Formula	Symmetry	Method	E_form [eV atom⁻¹]	observed
Zr6NbPd5	No. 71	DFT-r2SCAN	-0.50	-
SrCa5Zn4	P4/mmm	DFT-r2SCAN	-0.17	-
ScFeP	No. 189	DFT-r2SCAN	-1.02	-
ScAu4	No. 87	DFT-r2SCAN	-0.58	formation enthalpy -286.5 kJ/mol (high-temperature direct synthesis calorimetry)
Ba2Bi2CuZnF14	No. 15	DFT-r2SCAN	-2.94	-
SrCa2Se3	No. 164	r²SCAN+rVV10	-2.34	-
Y2AgAu3	No. 99	DFT-r2SCAN	-0.79	-
Y4InSnO	No. 63	DFT-r2SCAN	-1.39	-
Sc2Rh3Ge5	No. 36	DFT-r2SCAN	-0.72	-
K2ThMo3O12	No. 15	DFT-r2SCAN	-2.57	-
Rh7Ga3	No. 12	DFT-r2SCAN	-0.41	-
SrSi(BO3)2	No. 148	DFT-r2SCAN	-2.89	-
TlCr2HfO8	No. 13	r²SCAN+U	-2.14	-
C7H8S	No. 14	r²SCAN+rVV10	-0.04	-
MgPd3	No. 225	DFT-r2SCAN	-0.43	-
Bi2PuO6	No. 71	DFT-r2SCAN	-1.88	-